DFT results

Crystal & Space group & System & Method & Remark & Result & measured \\
\hline
Hf3Ta2S5Se5 & P3m1 & neutral Cu interstitial, 45-atom cell & HSE06+D3(BJ) & - & density of states within about 0.4 eV of the Fermi level 0.308 states/eV per atom & - \\
PtSnS$_4$ & P3m1, no. 156 & P$_{\mathrm{S}}$ center (site 2 of 4), 1-in-16 replacement & r2SCAN & - & net spin moment of the cell 0.938 μB; largest spin moment on one atom 0.187 μB & - \\
In$_7$N$_3$P$_3$As & Cm, no. 8 & Si$_{\mathrm{P}}$ center (site 1 of 3), 1-in-6 replacement & MS1 & - & density of states within about 0.4 eV of the Fermi level 0.087 states/eV per atom & - \\
Mg2Si & Pnma & Cd substituting for Mg (13-fold site), 1 in 32 & LDA & - & density of states within about 0.4 eV of the Fermi level 0.227 states/eV per atom & - \\
Sn$_2$In$_2$Mg$_5$ & C2/m, no. 12 & - & HSE06 & - & density of states within about 0.2 eV of the Fermi level 0.342 states/eV per atom & - \\
AlCuIrRu & P4mm, no. 99 & - & HISS+SOC & - & calculated band gap 0.00 eV & - \\
AuAg$_3$Se$_2$ & R32, no. 155 & - & LDA & doubtful: it includes the strain energy of another functional's geometry & formation energy 0.07 eV/atom & AuAg3Se2 (I4132): formation enthalpy -77 kJ/mol, or -0.133 eV per atom (at 298 K, by galvanic cell measurements) \\
Fe$_4$Mn$_3$ & I4/mmm, no. 139 & (001) slab, film thickness 9.8 Å & PBEsol & - & net magnetic moment 2.27 μB/atom & - \\
W2Ru5Ir & I4/mmm & Cu substituting for Ir, 1 in 4 & HSE06 & - & density of states within about 0.4 eV of the Fermi level 0.586 states/eV per atom & - \\
Zr$_2$C & C2/m, no. 12 & S$_{\mathrm{C}}$ center, 1-in-12 replacement & r2SCAN & - & substitution energy -0.90 eV & - \\
MnGe & P6/mmm & (10-10) surface, 7.2 Å film & r2SCAN+rVV10 & - & work function 4.48 eV & - \\
MoO$_3$-II & P2$_1$/m, no. 11 & Zn$_{\mathrm{Mo}}$ center, 25% Zn substitution & r2SCAN+rVV10 & - & lattice constant a 3.935 Å; lattice constant b 3.673 Å; lattice constant c 7.175 Å; mean distance from the doped site to its 4 nearest neighbours 2.011 Å; change in volume per atom 0.900 % & - \\
Al$_2$Ti$_8$C$_3$N$_3$ & P$\bar{3}$m1, no. 164 & - & HSE06 & - & elastic constant C33 365.1 GPa; elastic constant C44 159.0 GPa; Poisson's ratio (Hill average) 0.192 & - \\
TaZrN$_3$ & Pnma, no. 62 & - & r2SCAN+D3(BJ)-ATM & - & formation energy -1.52 eV/atom & - \\
Ge2Bi2Te5 & P1 & neutral Bi vacancy (site 3 of 4), 36-atom cell & PBEsol & - & calculated widest gap near the Fermi level 0.353 eV; calculated gap between filled and empty levels 0.000 eV & - \\
Pd$_3$AsSe & C2/m, no. 12 & (001) slab, film thickness 12.8 Å & r2SCAN & - & surface energy 0.51 J/m2 & - \\